DFT results

Within r2SCAN+D3(BJ), VSn2PtS8 [Cm] is found to have a volume of 21.0 Å³/atom.

Ca2Pd6Ga [C2/m] was studied in r2SCAN+D3(BJ)-ATM, where its volume equals 17.8 Å³/atom.

Within WC, Y6PbGeC2 [Fm-3m] is found to have a volume of 22.3 Å³/atom.

Within MACE-MPA-0+D3(BJ) (machine-learned potential), AgCdInSe3 [Cm, #8] is found to have a volume of 28.2 Å³/atom.

FeP4 [C2221] was studied in r2SCAN+rVV10, where its volume equals 14.0 Å³/atom. Experiment gives it a volume of 14.13 Å³/atom (diffraction).

Ruddlesden–Popper Sr3Ti2O7 [I4/mmm, #139] was studied in SevenNet-0 (machine-learned potential), where its volume equals 13.3 Å³/atom. As measured, Sr3Ti2O7 (I4/mmm) has a volume of 12.92 Å³/atom (diffraction).

Within r2SCAN, CaIn2Ir4Sn4 [I-42m, #121] is found to have a volume of 21.5 Å³/atom.

Ge2Sb2Se5 [Cm, #8] was studied in r2SCAN, where its volume equals 26.7 Å³/atom.

Within r2SCAN, C14 Laves phase KNa2 is found to have a volume of 49.3 Å³/atom. Experimentally, KNa2 (P63/mmc) has a volume of 49.76 Å³/atom (diffraction).

TaPd [P4/nmm, #129] was studied in PET-OMat-S (machine-learned potential), where its volume equals 16.7 Å³/atom.

LuY2FeCo8 [R3m, #160] was studied in r2SCAN, where its volume equals 14.6 Å³/atom.

Within MACE-MPA-0 (machine-learned potential), Ta2Al [I41/amd, #141] is found to have a volume of 17.1 Å³/atom.